Simulation summary

At the r²SCAN level, TaNbO5 (space group P-1) (remark: doubtful) shows a mean electron effective mass of 1.58 electron masses.

At the GGA-PBEsol level, the (11-20) In2Bi surface (space group P-6m2) (film 13.6 angstroms in thickness) shows a surface energy of 0.4 J/m².

At the SevenNet-0 (machine-learned potential) level, the (100) ordered Ga0.2Al0.8N surface (space group C2/m) (film 8.4 angstroms in thickness) shows a surface energy of 3.6 J/m².

At the GGA-PBE level, the (10-10) wurtzite magnesium oxide surface (film 8.6 angstroms in thickness) shows an electron affinity of 2.6 eV. Experimentally, MgO (Fm-3m) has an electron affinity of 0.85 eV.

At the PBE+D3(BJ) level, a neutral S antisite on the Mo site (S_Mo) (site 4 of 4) in ordered MoS1.25Se0.75 (space group P3m1) (36-site supercell, all Δμ = 0 relative to the elemental phases) shows a formation energy of 5.6 eV.

According to GGA-PBE, the (100) indium bismuthide surface (space group P4/nmm) (film 14.9 angstroms in thickness) has a work function of 4.0 eV.

At the DFT-LDA level, the (100) TiPdAlAs surface (space group Pmn2_1) (film 5.4 angstroms in thickness) (remark: doubtful) shows a work function of 4.7 eV.

According to RPBE, the (111) surface of antifluorite Be2B (space group Fm-3m) (10.6 Å film) has a density of states within about 0.2 eV of the Fermi level of 0.333 states/eV per atom.

At the r2SCAN+rVV10 level, a neutral vacant Sn site (Va_Sn) in SnGe2N4 (space group P2_1/m) (28-site supercell, all Δμ = 0 relative to the elemental phases) (remark: doubtful: it includes the strain energy of another functional's geometry) shows a formation energy of 7.9 eV.

At the HSE06@PBE level, SnWO5 (space group Cm) shows a computed band gap of 4.0 eV.

At the GGA-PBE level, ordered Sc0.25Al0.75N (space group Pm-3m) shows a lattice constant a of 4.219 Å.

At the DFT-LDA level, an atomically thin sheet of TiSTe (space group P3m1) (2L) shows a density of states within about 0.2 eV of the Fermi level of 0.452 states/eV per atom.

According to PET-OMat-S (machine-learned potential), Fe3CoPdNi (space group Cm) has a volume of 12 Å³ per atom.

According to rev-vdW-DF2, an atomically thin sheet of ordered WSe1.5Te0.5 (space group C2/m) (thickness 1 layer) has a hole mass (harmonic mean over directions) of 0.475 m_e.

At the MACE-MPA-0 (machine-learned potential) level, Si3GeN4O2 (space group P1) shows a volume of 13 Å³ per atom.

According to GGA-PBE, a neutral H interstitial in Hf3ZrS8 (space group P-3m1) (36-atom cell, from the pure elements) (remark: doubtful: it includes the strain energy of another functional's geometry) has a formation energy of 1.0 eV.

According to PBE+D3(BJ), the (100) surface of LaCuOS (space group P4/nmm) (4.0 Å film) has a computed band gap of 1.4 eV. In experiments on bulk LaCuOS (P4/nmm), the band gap is 3.1 eV.

According to r²SCAN, Cu replacing Zn (Cu_Zn) (site 3 of 3) in ordered Mg0.5Zn0.5O (space group Cm) (16.7% Cu-doped) has a net spin moment of the cell of 0.999 μB and a largest spin moment on one atom of 0.666 μB.

At the DFT-LDA level, the (111) Co3Au surface (space group Pm-3m) (film 8.4 angstroms in thickness) shows a computed band gap of 0.0 eV.

At the GGA-PBE level, the (001) RuNiGeSi surface (space group P2_1/m) (film 19.4 angstroms in thickness) shows a density of states within about 0.2 eV of the Fermi level of 0.387 states/eV per atom.

At the WC level, a neutral vacant Si site (Va_Si) in beta-cristobalite silica (space group I-42d) (calculated in a cell of 24 atoms) shows a net spin moment of the cell of 4 μB and a largest spin moment on one atom of 0.508 μB.

According to GGA-PBEsol, a neutral vacant Al site (Va_Al) in Mg2InAl3O8 (space group R-3m) (calculated in a cell of 28 atoms) has a net spin moment of the cell of 3.001 μB and a largest spin moment on one atom of 0.462 μB.

According to PBE+D3(BJ), a neutral H interstitial in SnSTe (space group P3m1) (24-atom cell, from the pure elements) has a formation energy of 0.5 eV.

At the HSE level, the (11-20) ordered AlAs0.5Sb0.5 surface (space group R3m) (film 8.5 angstroms in thickness) shows an ionization potential of 5.5 eV.

According to PET-OMat-S (machine-learned potential), ordered MnP0.5As0.5 (space group Pmc2_1) has a volume of 13 Å³ per atom.

According to GGA-PBE, wurtzite zinc selenide has a volume of 24 Å³ per atom. In the lab, it shows a volume of 22.39 Å³/atom (diffraction).

According to GGA-PBEsol, the (110) MoCoSi surface (space group F-43m) (film 5.8 angstroms in thickness) has a density of states within about 0.2 eV of the Fermi level of 0.616 states/eV per atom and a largest spin moment on one atom of 0.000 μB.

At the r²SCAN level, a neutral vacant Al site (Va_Al) (5-fold site) in SrAl4 (space group I4/mmm) (calculated in a cell of 45 atoms) shows a density of states within about 0.4 eV of the Fermi level of 0.288 states/eV per atom.

According to GGA-PBEsol, Br replacing Se (Br_Se) in GeSb2Se2Te2 (space group R-3m) (substitution level 1/8) has a density of states within about 0.4 eV of the Fermi level of 0.376 states/eV per atom.

At the PBE0@PBE level, a thin film exposing the (001) face of zinc diphosphide (roughly 14 Å in thickness, outermost P sites occupied by As) shows an ionization potential of 5.6 eV.

At the PET-OMat-S (machine-learned potential) level, a neutral Zn vacancy in wurtzite ZnS (space group P63mc) (36-atom cell, Zn-rich) shows a formation energy of 4.1 eV.

According to GGA-PBEsol, Ti replacing Y (Ti_Y) in YSc2N3 (space group P-3m1) (substitution level 1/6) has a substitution energy of -0.3 eV.